DFT results

Crystal	Symmetry	System	Functional	Remark	Result	experiment
Al4Ni5W	P4/mmm, no. 123	ε_biax = -3% in the (001) plane	PBEsol	doubtful	strain energy per atom 12.65 meV atom⁻¹	-
MnW5	Cmmm, no. 65	-	HSE06	-	near-Fermi-level density of states (DOS, window half-width ≈ 0.2 eV) 0.440 states/eV per atom; DOS spin polarization near EF 12.13 %; maximum site-projected spin moment 3.634 Bohr magnetons	-
AlMo3Nb3Ta	R3, no. 146	-	MS-PBEl	doubtful: it includes the strain energy of another functional's geometry	enthalpy of formation -0.12 eV atom⁻¹	-
MoLaN3	P21/m, no. 11	+2% equibiaxial strain in (001), other strain components zero	WC	-	calculated bandgap 1.24 eV	-
LaCaSe2	P4/mmm, no. 123	ε_biax = -0.75% in the (001) plane	HSE06	-	near-Fermi-level density of states (DOS, window half-width ≈ 0.2 eV) 0.252 states/eV per atom; mean carrier speed at the Fermi energy 8.936 10⁵ m/s; strain energy per atom 1.671 meV atom⁻¹; direction-averaged in-plane stress σip (positive for tension) -1.337 GPa	-
Ni3Mn3Y5Mg	Imm2, no. 44	using the MgSc5Mn3Ni3 cell parameters	HSE06	-	calculated bandgap 0.00 eV	-
CuSc2O4	I4/mmm, no. 139	-	HSE06	-	volume per atom 10.6 Å3/atom	-
AlIn2Sb3	I4/mmm, no. 139	-	PBEsol	-	near-Fermi-level density of states (DOS, window half-width ≈ 0.2 eV) 0.577 states/eV per atom	-
GaAlNi2Ir2Ca4	C2, no. 5	-	HISS	-	near-Fermi-level density of states (DOS, window half-width ≈ 0.2 eV) 0.392 states/eV per atom	-
GaNi12Fe2Ge	I4/mmm, no. 139	-	PET-OMat-S (machine-learned potential)	-	second-order elastic constant C44 117.4 GPa; Poisson's ratio (Voigt–Reuss–Hill average) 0.296; speed of sound (longitudinal, polycrystalline) 5.797 km s⁻¹; polycrystalline transverse sound velocity 3.120 km s⁻¹; θD^el 463.6 K	-
ZnBe4S5	I-4m2, no. 119	-	HSE06	-	calculated lowest direct bandgap 4.036 eV; directionally averaged hole effective mass (harmonic mean) 0.518 mₑ	-
Ni2TaHg	P4/mmm, no. 123	-	MS2	-	near-Fermi-level density of states (DOS, window half-width ≈ 0.2 eV) 0.428 states/eV per atom; mean carrier speed at the Fermi energy 4.265 10⁵ m/s	-
CuRu4Ta3	Pmmm, no. 47	-	MACE-MPA-0 (machine-learned potential)	-	Hill-averaged shear modulus GH 96.83 GPa; polycrystalline Young's modulus (Hill) 258.1 GPa; Poisson's ratio (Voigt–Reuss–Hill average) 0.333; speed of sound (longitudinal, polycrystalline) 5.281 km s⁻¹; polycrystalline transverse sound velocity 2.645 km s⁻¹; θD^el 356.9 K	-
Zn2Hg2SSe3	P3m1	-	Stillinger-Weber (force field)	without LO-TO splitting	maximum zone-center phonon frequency (no LO-TO splitting) 406 cm-1	-
rock-salt HfN	-	-	revTPSS	-	volume per atom 11.5 Å3/atom	volume = 11.53 Å³/atom (diffraction)
GaAgSeSO8	C2/m, no. 12	ordered C2/m structure with 100% unlike-atom pairs	r2SCAN	-	volume per atom 12.9 Å3/atom	-